First-principles data

At the GW (G0W0@PBEsol) level, Mg8SSe7 [No. 156] shows a calculated min. direct gap of 4.057 eV.

At the GW (G0W0@PBE) level, WZ AlAs shows a calculated min. direct gap of 2.437 eV. Measurements on AlAs (phase not stated) find a smallest direct gap of 3.13 eV (4 K).

At the hybrid DFT (HSE06) level, BaSnO2 [Pmmn] shows a calculated min. direct gap of 2.167 eV and a 50th-percentile optical transition energy of 6.610 eV.

At the hybrid DFT (HSE06) level, Ba5SrTi4O14 [No. 38] shows a calculated min. direct gap of 3.380 eV.

At the WC level, Cs4Au2PBi [No. 38] shows a calculated min. direct gap of 0.858 eV.

At the hybrid DFT (HSE06) level, NaBrF2 [R-3m] (-1.2% biaxial strain in the (0001) plane) shows a calculated min. direct gap of 3.220 eV, a 50th-percentile optical transition energy of 10.98 eV, an elastic strain energy of 1.056 meV per atom and a mean in-plane stress σ∥ (positive = tensile) of -0.519 GPa.

At the DD-RSH-CAM level, HfZr2SiC4 [No. 156] (at 10 GPa) shows a calculated min. direct gap of 1.484 eV.

According to rSCAN, ZnAl4Sb4S [R3m] (on the lattice of ZnAl4As4S) has a calculated min. direct gap of 0.382 eV.

According to HSE06+D3(BJ), BiAsSb2S3Te3 [Pm] has a calculated min. direct gap of 0.367 eV and a 50th-percentile optical transition energy of 2.552 eV.

At the DFT (r2SCAN) level, Ga2InPAs2 [P3m1] (+1.5% biaxial strain in the (0001) plane) shows a calculated min. direct gap of 0.496 eV.

At the rSCAN level, MgZnS2 [P3m1] shows a calculated min. direct gap of 3.041 eV.

According to hybrid DFT (HSE06), Cs2Sn2O5 [No. 12] has a calculated min. direct gap of 3.074 eV.

According to HISS, Nb2Se5 [No. 59] has a calculated min. direct gap of 1.511 eV.

At the HSE06@PBE level, orthorhombic KCNS shows a calculated min. direct gap of 5.226 eV.

According to rev-vdW-DF2, AlSeCl [No. 59] has a calculated min. direct gap of 1.408 eV.

At the HSE06@PBE level, MgZn3O4 [No. 6] shows a calculated min. direct gap of 3.122 eV. In the lab, MgZn3O4 (alloy, P63mc) shows a band gap of 3.83 eV (film, optical absorption).